Calculated properties

r2SCAN + SOC predicts that NaLiHgO2 (space group P3m1) has an Eg (r2SCAN+SOC) of 0.53 eV.

r2SCAN + SOC predicts that potassium hydrogen difluoride (space group R-3m) has an Eg (r2SCAN+SOC) of 7.35 eV.

r2SCAN + SOC predicts that SrPtV2O8 (space group P-3m1) has an Eg (r2SCAN+SOC) of 2.13 eV.

r2SCAN + SOC gives Cs2ThCl6 (space group P-3m1) an Eg (r2SCAN+SOC) of 5.15 eV.

r2SCAN + SOC gives Ba4SbAsI2 (space group P2/m) an Eg (r2SCAN+SOC) of 1.11 eV.

r2SCAN + SOC predicts that PaCl4F (space group I4/m) has an Eg (r2SCAN+SOC) of 2.46 eV.

r2SCAN + SOC predicts that BiAuS2 (space group P1) has an Eg (r2SCAN+SOC) of 0.52 eV.

r2SCAN + SOC predicts that palladium sulfite (space group P21/m) has an Eg (r2SCAN+SOC) of 1.68 eV.

r2SCAN + SOC predicts that vacancy-ordered double perovskite cesium tin(IV) chloride has an Eg (r2SCAN+SOC) of 3.07 eV. In experiments on Cs2SnCl6 (Fm-3m), the optical gap is 4.66 eV (diffuse reflectance).

r2SCAN + SOC predicts that Na2LiTlCl4 (space group Cmcm) has an Eg (r2SCAN+SOC) of 4.32 eV.

r2SCAN + SOC predicts that K2PdBr2Cl4 (space group I4/mmm) has an Eg (r2SCAN+SOC) of 0.71 eV.

r2SCAN + SOC gives bismuth zinc oxyborate (space group Pba2) an Eg (r2SCAN+SOC) of 2.67 eV. Experiment gives Bi2ZnB2O7 (phase not stated) a band gap of 3.03 eV.

r2SCAN + SOC gives Nb2Co2InSb (space group I-42d) an Eg (r2SCAN+SOC) of 0.76 eV.

r2SCAN + SOC predicts that RaSrCaSeO6 (space group F-43m) has an Eg (r2SCAN+SOC) of 3.07 eV.

r2SCAN + SOC gives thallium gallium diselenide (space group I4/mcm) an Eg (r2SCAN+SOC) of 0.56 eV. Measurements on TlGaSe2 (monoclinic, C2/c) find a band gap of 1.95 eV (indirect).

r2SCAN + SOC predicts that In(SeH)Se (space group Pc) has an Eg (r2SCAN+SOC) of 1.00 eV.

r2SCAN + SOC predicts that CsCu2IBrCl (space group P21/m) has an Eg (r2SCAN+SOC) of 2.39 eV.

r2SCAN + SOC predicts that Zr2ON2 (space group C2/m) has an Eg (r2SCAN+SOC) of 2.11 eV.

r2SCAN + SOC gives LiBeN (space group P21/c) an Eg (r2SCAN+SOC) of 3.25 eV.

r2SCAN + SOC predicts that BaTeSe3 (space group P21/m) has an Eg (r2SCAN+SOC) of 0.97 eV.

r2SCAN + SOC predicts that C17H20Br2O (space group P21) has an Eg (r2SCAN+SOC) of 2.66 eV.

r2SCAN + SOC predicts that Rb4SiS4 (space group P42/nmc) has an Eg (r2SCAN+SOC) of 3.29 eV.

r2SCAN + SOC predicts that BaInCl3 (space group P21/m) has an Eg (r2SCAN+SOC) of 3.50 eV.

r2SCAN + SOC predicts that Na2PbOsO6 (space group C2/m) has an Eg (r2SCAN+SOC) of 0.00 eV.